Calculated properties

Task: estimate the HSE06 result for Co1 Ni3 O6 (R3, no. 146).
Answer: largest spin moment on one atom 1.494 μB

Q: What does SCAN give for spinel CdFe₂O₄ (Fd3̄m, no. 227)?
A: The largest spin moment on one atom is 4.162 μB.

Task: estimate the PBEsol+D3(BJ) result for a neutral vacancy on the Sb sublattice in ordered AlSb₀.₂₅As₀.₇₅ (P4̄3m, no. 215) (32-atom supercell).
Answer: largest spin moment on one atom 0.140 μB

Task: estimate the vdW-DF result for a sheet of CrCl3 (C2/m) (2 layers).
Answer: largest spin moment on one atom 3.016 μB

Q: What does PBEsol give for a Fe(001) slab (Fm3̄m, no. 225) (10.2 Å thick film) (remark: doubtful)?
A: The largest spin moment on one atom is 2.555 μB.

Task: estimate the r²SCAN+D3(BJ)-ATM result for a C dopant on a N site (next to 2 In and 4 Sc) in ordered Sc₀.₅In₀.₅N (C2/m, no. 12) (substituted fraction x = 1/16).
Answer: largest spin moment on one atom 0.344 μB

Task: estimate the PBEsol result for an O5 Ti3(001) slab (Cmcm, no. 63) (5.0 Å thick film).
Answer: largest spin moment on one atom 0.000 μB

Q: What does PBE give for NiCu (P-6m2)?
A: The largest spin moment on one atom is 0.126 μB.

Task: estimate the PBEsol result for a Hf1 N2 V1(112̄0) slab (P6̄m2, no. 187) (3.6 Å thick film) (remark: doubtful).
Answer: largest spin moment on one atom 0.921 μB

Task: estimate the LDA+U result for Br2 Ni1 O2 Ti1 (Pmm2, no. 25).
Answer: largest spin moment on one atom 1.615 μB

Task: estimate the PBEsol result for a Fe1 Mn1(110) slab (Pm3̄m, no. 221) (5.9 Å thick film) (remark: doubtful).
Answer: largest spin moment on one atom 2.149 μB

Q: What does r²SCAN give for O substituting for As in a sheet of BAs (1 in 16)?
A: The largest spin moment on one atom is 0.069 μB.

Task: estimate the HSE06 result for Cr1 N4 Ti3 (P4/mmm, no. 123).
Answer: largest spin moment on one atom 2.846 μB

Task: estimate the r²SCAN result for F1 Fe1 O1 (Pmn2₁, no. 31).
Answer: largest spin moment on one atom 3.941 μB
Measurements on F1 Fe1 O1 (tetragonal, P42/mnm) find an ordered moment of 4.8 μB (for Fe, neutron diffraction).

Task: estimate the PBEsol result for Cu2 Ge1 O4 (Fddd, no. 70).
Answer: largest spin moment on one atom 0.533 μB
As measured, Cu2 Ge1 O4 (I41/amd) has an ordered moment of 0.89 μB (for Cu, 2 K, neutron powder diffraction).

Q: What does PBE+U give for a Co1 Fe1 Li2 O4(010) slab (C2/m, no. 12) (4.2 Å thick film)?
A: The largest spin moment on one atom is 3.794 μB.

Q: What does PBE give for Ga substituting for Si in willemite-II Si3N4 (I-43d) (1 in 12)?
A: The largest spin moment on one atom is 0.071 μB.

Q: What does LAK give for the (100) surface of CaMnO3 (Pnma) (7.9 Å film) (remark: not the ground state)?
A: The largest spin moment on one atom is 2.864 μB.

Q: What does r²SCAN+rVV10 give for a sheet of GeCr2SiSe6?
A: The largest spin moment on one atom is 2.970 μB.

Q: What does r²SCAN give for a (100)-oriented film of F4 Fe1 Mg1 (~10 Å slab cut parallel to {110} of the tetragonal parent structure, with Cl occupying the outermost F sites)?
A: The largest spin moment on one atom is 3.519 μB.

Task: estimate the PBE result for a neutral vacancy on the P sublattice (site 1 of 2) in Mg1 Mo2 O10 P2 (P1, no. 1) (30-atom supercell) (remark: doubtful).
Answer: largest spin moment on one atom 0.369 μB

Task: estimate the PBE result for Br3 Cs1 V1 (P6₃/mmc, no. 194) (remark: not the ground state).
Answer: largest spin moment on one atom 2.894 μB
As measured, it has an ordered moment of 1.87 μB (for V, neutron diffraction).

Q: What does HSE06 give for HfTaRu2O8 (C2/m)?
A: The largest spin moment on one atom is 1.211 μB.

Task: estimate the HSEsol result for O8 Ta1 Ti2 V1 (P1, no. 1).
Answer: largest spin moment on one atom 1.495 μB

Q: What does PBE give for an isolated sheet of Se4 Sn1 V1 (P2/m, no. 10) (layer count 2) (remark: doubtful)?
A: The largest spin moment on one atom is 1.182 μB.

Task: estimate the PBE result for a vanadium dopant on a Zr site in ordered BaHf₀.₅Zr₀.₅O₃ (Fm3̄m, no. 225) (25% V doping) (remark: doubtful).
Answer: largest spin moment on one atom 0.933 μB

Q: What does PBEsol+U give for LiNbO3-type MnTiO₃ (remark: not the ground state)?
A: The largest spin moment on one atom is 4.672 μB.
In the lab, it shows an ordered moment of 3.9 μB (for Mn, 2 K, neutron diffraction).

Q: What does LDA give for Bi1 La1 O6 Ti2 (Pmm2, no. 25)?
A: The largest spin moment on one atom is 0.000 μB.

Q: What does rVV10 give for a sheet of V2F3Br3?
A: The largest spin moment on one atom is 1.926 μB.

Q: What does PBE give for Ni1 O3 Sb1 (R3, no. 146)?
A: The largest spin moment on one atom is 1.442 μB.

Q: What does PBE give for Pb substituting for Ga (site 2 of 3) in Ga3AlO6 (Cm) (1 in 9)?
A: The largest spin moment on one atom is 0.174 μB.

Q: What does LDA give for a neutral Te vacancy (next to 3 Y) in Ge2Y2Te5 (P-3m1) (36-atom cell)?
A: The largest spin moment on one atom is 0.000 μB.